Formula; Symmetry; System; Theory; Remark; Result; experiment
trigonal Ti₂AgCu₃; P3m1; -; EAM (force field); -; lowest optical phonon at the zone centre (negative if imaginary) 47.99 cm⁻¹; -
Ga4TeSeS2; -; sheet, +2% biaxial strain in its plane; r2SCAN+D3(BJ); doubtful; electron affinity 4.2 eV; -
AlSiGeNbO8; I-4m2; -; MACE-MPA-0 (machine-learned potential); -; formation energy -2.5 eV per atom; -
tetragonal Hf₂Si₂PCl; P4mm; -; PET-OMAD-S (machine-learned potential); -; bulk modulus 126 GPa; -
trigonal GaAl₃N₄; P3m1; -; HSE06@PBE; -; calculated band gap 4.7 eV; Al0.75Ga0.25N (alloy, wurtzite, P63mc): band gap 5.25 eV (film, 300 K, deep-UV photoluminescence)
rhombohedral Sc₄InN₅; R3̄m; (0001) in-plane biaxial strain of +2%, no out-of-plane cell relaxation; LDA; doubtful; energy relative to the unstrained cell 14.39 meV/atom; -
rhombohedral SrTiO₃ (strontium titanium oxide); R3m; -; PBE; -; volume 12 Å³ per atom; SrTiO3 (Pm-3m): volume 11.85 Å³/atom (diffraction)
trigonal Sn₃C₂Ge; P3m1; under 12 GPa; PBE; -; density of states within about 0.4 eV of the Fermi level 0.173 states/eV per atom; -
monoclinic Hg₈SSe₃Te₄; C2/m; -; PBEsol; -; volume 25 Å³ per atom; -
rhombohedral BiSbSe₃; R3m; -; r2SCAN+D4; -; "hole mass (harmonic mean over directions) 0.289 m_e; shear modulus (Hill average) 20.07 GPa; Young's modulus (Hill average) 49.87 GPa; elastic constant C11 86.18 GPa; elastic constant C12 24.85 GPa"; -
monoclinic W₃Zr₂Si₄; C2/m; -; WC; -; calculated band gap 0.0 eV; -
monoclinic NaBiO₂; C2/c; under uniaxial strain of +1.5% in the [001] direction; PBE; -; volume 16 Å³ per atom; unstrained NaBiO2 (C2/c): volume 15.60 Å³/atom (diffraction)
Ir (iridium); -; under 8 GPa; r2SCAN; -; volume 14 Å³ per atom; Ir (Fm-3m) at ambient pressure: volume 14.15 Å³/atom (diffraction)
orthorhombic HfZr₃O₈; Amm2; -3% (001) biaxial strain; PBEsol; -; volume 11 Å³ per atom; -
MgHgZn2Te4; P-4m2; -; MACE-MPA-0 (machine-learned potential); -; "elastic constant C44 21.58 GPa; Poisson's ratio (Hill average) 0.319; longitudinal speed of sound in a polycrystal 3.277 km/s; transverse speed of sound in a polycrystal 1.689 km/s; elastic Debye temperature 176.0 K"; -
orthorhombic WMoIrCu; Pmm2; -; LAK; -; "density of states within about 0.2 eV of the Fermi level 0.599 states/eV per atom; mean Fermi velocity 4.401 10⁵ m/s"; -
cuprite-type argentous oxide; -; (001) in-plane biaxial strain of -2.4%, no out-of-plane cell relaxation; B3LYP; -; calculated band gap 1.6 eV; unstrained Ag2O (Pn-3m): band gap 1.2 eV (approximate value)
hexagonal LuGaO₃; P6₃/mmc; -; r2SCAN; -; calculated smallest direct gap 3.306 eV; -
rhombohedral TiVO₃; R3c; -; PBEsol; -; volume 10 Å³ per atom; -
cuprite dicopper oxide; -; -1.5% (001) biaxial strain; PBEsol; -; volume 13 Å³ per atom; unstrained Cu2O (Pn-3m): volume 12.96 Å³/atom (diffraction)
hexagonal LaCrO₃ (lanthanum orthochromite); P6₃/mmc; -; PBE; -; formation energy -2.5 eV per atom; LaCrO3 (Pnma): formation enthalpy -1536 kJ/mol (298.15 K, from solid-state cell emf measured at 875-1175 K)
HfWTi2O8; Imm2; -; SevenNet-l3i5 (machine-learned potential); without LO-TO splitting; highest zone-center phonon 721 cm⁻¹; -
tetragonal InAlN₂; I4̄2d; -; r2SCAN+rVV10; doubtful: it includes the strain energy of another functional's geometry; energy relative to the Pmc21 structure -5.49 meV/atom; -
cubic perovskite KBiO3; Pm-3m; -; PET-OMat-S (machine-learned potential); -; "shear modulus (Hill average) 66.19 GPa; Young's modulus (Hill average) 157.2 GPa; elastic constant C11 226.3 GPa; elastic constant C12 12.77 GPa; elastic constant C44 47.57 GPa; Poisson's ratio (Hill average) 0.188"; -
CoNi2Si6; I4/mmm; +1% biaxial strain in the (110) plane; r2SCAN; -; density of states within about 0.2 eV of the Fermi level 0.142 states/eV per atom; -
rhombohedral ZnGeN₂ (zinc germanium dinitride); R3m; under uniaxial strain of -1% in the [0001] direction; MACE-MPA-0+D3(BJ) (machine-learned potential); -; "energy relative to the unstrained cell 1.015 meV/atom; uniaxial stress, positive in tension -2.752 GPa"; -
Ga₂SeS; -; two-dimensional structure, +1% in-plane biaxial strain; HSE06@PBE; -; calculated band gap 3.1 eV; -
Ba2ZrTiO6; P4/mmm; at 6 GPa; PBEsol; -; electron effective mass 0.65 electron masses; -
TiSSe; -; sheet, -1.2% biaxial strain in its plane; PBE; -; "density of states within about 0.2 eV of the Fermi level 0.258 states/eV per atom; energy relative to the unstrained cell 2.939 meV/atom; mean in-plane stress, positive in tension -0.993 N/m"; -
orthorhombic TiMoCoAl; Pmmm; -1.5% (010) biaxial strain; PBE; -; lowest optical phonon at the zone centre (negative if imaginary) 116.8 cm⁻¹; -
Cd3ZnF8; Cmmm; -; PBEsol; -; calculated band gap 2.7 eV; -
tetragonal In₂SbAs; P4̄m2; -; PBEsol; -; bulk modulus 48 GPa; -